{"formula": "trigonal MnNi3Ga2", "sg": "P-3m1", "case": "biaxially strained by +0.75% in the (0001) plane", "xc": "PBEsol", "net magnetization [μ_B/atom]": 0.6}
{"formula": "Pt2Mo-type VNi2", "sg": "Immm", "case": "-1.6% biaxial strain in the (010) plane", "xc": "MEAM (force field)", "remark": "doubtful: it relaxed to a cell whose proportions differ from the given one's by over 8%", "average volume per atom [Å³ per atom]": 12, "measured": "unstrained VNi2 (Immm): volume 11.57 Å³/atom (diffraction)"}
{"formula": "Cu2Ta3", "sg": "P-3m1", "xc": "LAK", "computed energy gap [eV]": 0.0}
{"formula": "orthorhombic MgSn2S2Se", "sg": "Immm", "xc": "r²SCAN", "computed energy gap [eV]": 0.3}
{"formula": "orthorhombic CaAuAg", "sg": "Imma", "xc": "HSE06", "remark": "doubtful: it includes the strain energy of another functional's geometry", "enthalpy of formation [eV atom⁻¹]": -0.4}
{"formula": "hexagonal Hf2Zr3MoN6", "sg": "P-62m", "xc": "PBEsol", "remark": "without LO-TO splitting", "highest Γ-point phonon frequency [cm⁻¹]": 654}
{"formula": "orthorhombic SiSSe", "sg": "Cmmm", "xc": "rVV10", "average volume per atom [Å³ per atom]": 25}
{"formula": "monoclinic SnPtS3Se", "sg": "Cm", "case": "+3% axial strain along [001] at fixed cross-section", "xc": "r2SCAN+rVV10", "computed smallest valence-to-conduction band gap at the same k-point [eV]": 1.213}
{"formula": "monoclinic HfReSn2S8", "sg": "C2/m", "xc": "PBEsol", "remark": "without LO-TO splitting", "highest Γ-point phonon frequency [cm⁻¹]": 357}
{"formula": "orthorhombic caesium nitrate", "sg": "Pmmn", "case": "biaxially strained by +2% in the (100) plane", "xc": "PET-MAD-S 1.6 (machine-learned potential)", "average volume per atom [Å³ per atom]": 18, "measured": "unstrained CsNO3 (P31): volume 17.70 Å³/atom (diffraction)"}
{"formula": "Ra2Mg4Se3S3", "sg": "C2", "xc": "r²SCAN", "enthalpy of formation [eV atom⁻¹]": -1.8}
{"formula": "HP1-silicon(IV) sulfide", "sg": "P21/c", "xc": "HSE06+D3", "minimum optical phonon frequency ω_min at the Γ point (imaginary modes negative) [cm⁻¹]": 76.11}
{"formula": "orthorhombic SiGe", "sg": "Imm2", "xc": "r²SCAN", "average volume per atom [Å³ per atom]": 23}
{"formula": "orthorhombic Ga5N4P", "sg": "Imm2", "xc": "HSE06", "computed smallest valence-to-conduction band gap at the same k-point [eV]": 0.636}
{"formula": "Ga3PSb2", "sg": "P3m1", "xc": "LDA", "enthalpy of formation [eV atom⁻¹]": -0.2}
{"formula": "triclinic CuSnF6", "sg": "P-1", "case": "-1.5% [010] uniaxial strain", "xc": "HSE06", "net magnetization [μ_B/atom]": 0.1}
{"formula": "Mo", "sg": "Im-3m", "case": "+3% uniaxial strain along [001]", "xc": "EAM (force field)", "average volume per atom [Å³ per atom]": 16, "measured": "unstrained Mo (Im-3m): volume 15.58 Å³/atom (diffraction)"}
{"formula": "tetragonal SrBe2P2", "sg": "I4/mmm", "xc": "PBEsol", "remark": "doubtful", "static dielectric constant ε0": 26}
{"formula": "triclinic CaBr3", "sg": "P-1", "xc": "HSE06", "computed smallest valence-to-conduction band gap at the same k-point [eV]": 3.124}
{"formula": "cubic MgTi3C", "sg": "Pm-3m", "xc": "LDA", "bulk modulus K [GPa]": 148}
{"formula": "zinc-blende GaSb", "sg": "F-43m", "case": "at 4 GPa", "xc": "PBEsol", "bulk modulus K [GPa]": 71, "measured": "GaSb (F-43m) at ambient pressure: bulk modulus 56.43 GPa"}
{"formula": "trigonal PtNiCuAl3", "sg": "P3m1", "case": "-2.4% [1-100] uniaxial strain", "xc": "r²SCAN", "average volume per atom [Å³ per atom]": 13}
{"formula": "trigonal Sn2Pb5Si", "sg": "P3m1", "xc": "HSEsol", "density of electronic states g(E) within roughly 0.2 eV on either side of the Fermi level [states/eV per atom]": 0.180}
{"formula": "tetragonal WCuPtNi", "sg": "I-4m2", "xc": "r2SCAN+rVV10", "enthalpy of formation [eV atom⁻¹]": 0.0}
{"formula": "Ti2VMoN2", "sg": "Imm2", "xc": "r²SCAN", "average volume per atom [Å³ per atom]": 12}
{"formula": "rhombohedral MgCd4Se2Te3", "sg": "R3m", "case": "6 GPa", "xc": "r²SCAN", "remark": "without LO-TO splitting", "highest Γ-point phonon frequency [cm⁻¹]": 315}
{"formula": "trigonal AgGeBi", "sg": "P3m1", "case": "constrained to the AuGeBi lattice", "xc": "PET-OMat-S (machine-learned potential)", "remark": "doubtful: it relaxed to a cell whose proportions differ from the given one's by over 8%; without LO-TO splitting", "highest Γ-point phonon frequency [cm⁻¹]": 156}
{"formula": "Pd3Ag", "sg": "Pm-3m", "case": "-1.5% biaxial strain in the (001) plane", "xc": "PBEsol", "average volume per atom [Å³ per atom]": 15}
{"formula": "Cs2Rb2OI2", "sg": "I4/mmm", "xc": "r²SCAN", "ε∞ (isotropic average)": 2.820, "mean long-wavelength refractive index": 1.679}
{"formula": "tetragonal Cd3HgTl4Cl4", "sg": "I-42m", "case": "biaxially strained by +2.4% in the (001) plane", "xc": "r²SCAN", "strain along the (001) plane normal [%]": -1.973}
{"formula": "trigonal Cd2HgZnTe4", "sg": "P3m1", "xc": "PET-MAD-S 1.6+D3(BJ) (machine-learned potential)", "remark": "without LO-TO splitting", "highest Γ-point phonon frequency [cm⁻¹]": 188}
{"formula": "tetragonal Zr4GeSi", "sg": "I422", "xc": "HSE06", "minimum optical phonon frequency ω_min at the Γ point (imaginary modes negative) [cm⁻¹]": 138.4}